DFT results

When Li<sub>2</sub>TlGaTe<sub>4</sub> [#82] is calculated with HSE06, the calculated E<sub>g</sub>^dir is 1.747 eV.
When MgLaLuSiO<sub>6</sub> [#146] is calculated with DD-r2SCANH, the calculated E<sub>g</sub>^dir is 8.142 eV.
When Mg<sub>2</sub>PbSiSb<sub>4</sub> [#82] is calculated with HSE12, the calculated E<sub>g</sub>^dir is 1.103 eV.
When MgZn<sub>5</sub>S<sub>3</sub>Se<sub>3</sub> [#156] (+2.4% equibiaxial strain in (0001), other strain components zero) is calculated with DD-RSH-CAM, the calculated E<sub>g</sub>^dir is 3.265 eV.
We ran HSE06 on PSN [#123] and found that its calculated E<sub>g</sub>^dir is 2.494 eV. In experiments on Pb2ScNbO6 (alloy, Pm-3m), the band gap is 3.2 eV (optical absorption edge).
When LaInOSe2 [P4/nmm] is calculated with mTASK, the calculated E<sub>g</sub>^dir is 1.553 eV.
When Al<sub>3</sub>PSb<sub>2</sub> [#25] (constrained to the Ga<sub>3</sub>PSb<sub>2</sub> lattice) is calculated with HSE06, the calculated E<sub>g</sub>^dir is 1.031 eV.
When wurtzite InP [P63mc] (+0.5% uniaxial strain along [1-100]) is calculated with LDA, the calculated E<sub>g</sub>^dir is 0.423 eV. In experiments on InP (P63mc), the band gap is 1.42 eV (nanostructure, 300 K, photoluminescence).
When InAu<sub>2</sub>AsS<sub>4</sub> [#1] (under 4 GPa) is calculated with LDA, the calculated E<sub>g</sub>^dir is 0.748 eV.
We ran HISS+SOC on osmium tetraphosphide [#20] and found that its calculated E<sub>g</sub>^dir is 1.953 eV. Experimentally, OsP4 (h, triclinic, P-1) has a band gap of 0.6 eV (powder, 450 to 500 K, thermal gap, twice the resistivity activation energy, resistivity vs temperature).
We ran HSE06 on InGa<sub>3</sub>P<sub>4</sub> [#6] (under 6 GPa) and found that its calculated E<sub>g</sub>^dir is 2.005 eV.
We ran LDA on InGa<sub>3</sub>N<sub>4</sub> [#25] and found that its calculated E<sub>g</sub>^dir is 1.011 eV. Measurements on InGa3N4 (alloy, P63mc) find a band gap of 2.55 eV (film, 105 nm, 295 K, optical transmission).
When titanium orthosilicate [#65] (under 10 GPa) is calculated with PBE0, the calculated E<sub>g</sub>^dir is 3.456 eV.
When CaLa2ZrO6 [R3] (on the lattice of SrLa2ZrO6) is calculated with optB86b-vdW, the calculated E<sub>g</sub>^dir is 4.354 eV.
We ran HSEsol on Hf2P2Se [P-3m1] and found that its calculated E<sub>g</sub>^dir is 0.911 eV.
We ran DD-r2SCANH on PbBe<sub>4</sub>SSe<sub>4</sub> [#119] (constrained to the CdBe<sub>4</sub>SSe<sub>4</sub> lattice) and found that its calculated E<sub>g</sub>^dir is 2.124 eV.